DFT results

We ran GGA-PBE on BaFe2PbO6 (P4/mmm) and found that its magnetic moment per atom is 0.74 Bohr magnetons per atom.

We ran PET-OMat-S (machine-learned potential) on C$_{3}$Si$_{5}$ (Cm, no. 8) (pressure: 8 GPa) and found that its V/N is 11.4 Å^3/atom.

Experiment gives ZrN (Fm-3m) a shear modulus of 159 GPa (NaCl type), a Young's modulus of 510 GPa (fcc), a C11 of 471 GPa (295 K, neutron scattering) and a C12 of 88 GPa (rock salt). When rock-salt ZrN (Fm-3m) is calculated with GGA-PBE, the density of states N(E) averaged over approximately E$_{F}$ ± 0.2 eV is 0.342 states/eV per atom, the avg. Fermi velocity v$_{F}$ is 9.960 10⁵ m/s, the G$_{Hill}$ is 149.2 GPa, the isotropic Young's modulus in the Voigt–Reuss–Hill (VRH) scheme is 373.3 GPa, the elastic constant C$_{11}$ is 525.6 GPa and the elastic constant C$_{12}$ is 111.9 GPa.

In the lab, BaB6 (Pm-3m) shows a volume of 11.11 Å³/atom (diffraction). We ran GGA-PBEsol on BaB$_{6}$ (barium hexaboride) (Pm$\bar{3}$m, no. 221) and found that its V/N is 11.0 Å^3/atom.

When ScAlN2 (P3m1) (-3.6% uniaxial strain along [11-20]) is calculated with GLLB-SC, the directionally averaged hole effective mass (harmonic mean) is 4.235 m_e.

We ran GGA-PBEsol on NiSi (nickel monosilicide) (Pmmn, no. 59) (uniaxially strained by +1.5% along [010], zero transverse strain) and found that its density of states N(E) averaged over approximately E$_{F}$ ± 0.2 eV is 0.280 states/eV per atom and its avg. Fermi velocity v$_{F}$ is 5.837 10⁵ m/s.

We ran GGA-PBEsol on LaYLuScO6 (R3) and found that its electron effective mass is 0.58 m_e.

We ran GGA-PBEsol on a nanosheet of HfTaSe$_{2}$Te$_{2}$ and found that its unit-cell parameter a is 3.652 Å, its unit-cell parameter b is 6.327 Å, its mean distance to the closest neighbouring atom is 2.668 Å and its vertical distance between the top and bottom atoms is 3.443 Å.

When RbCaF3 (Pm-3m) is measured, the band gap is 10.9 eV. We ran PBE0@PBE on cubic perovskite rubidium calcium fluoride and found that its calculated bandgap energy is 9.50 eV.

We ran GGA-PBE on SiGe (I$\bar{4}$m2, no. 119) and found that its E$_{form}$ is 0.03 eV/atom.

When HgMg$_{2}$SeTe$_{2}$ (Imm2, no. 44) is calculated with GGA-PBEsol, the electron effective mass is 0.11 m_e.

When cinnabar-type mercury selenide (under biaxial strain of +1% in the (0001) plane) is calculated with SevenNet-l3i5+D3(BJ) (machine-learned potential), the strain energy is 0.533 meV per atom and the average in-plane normal stress (+ tensile, − compressive) is 0.320 GPa.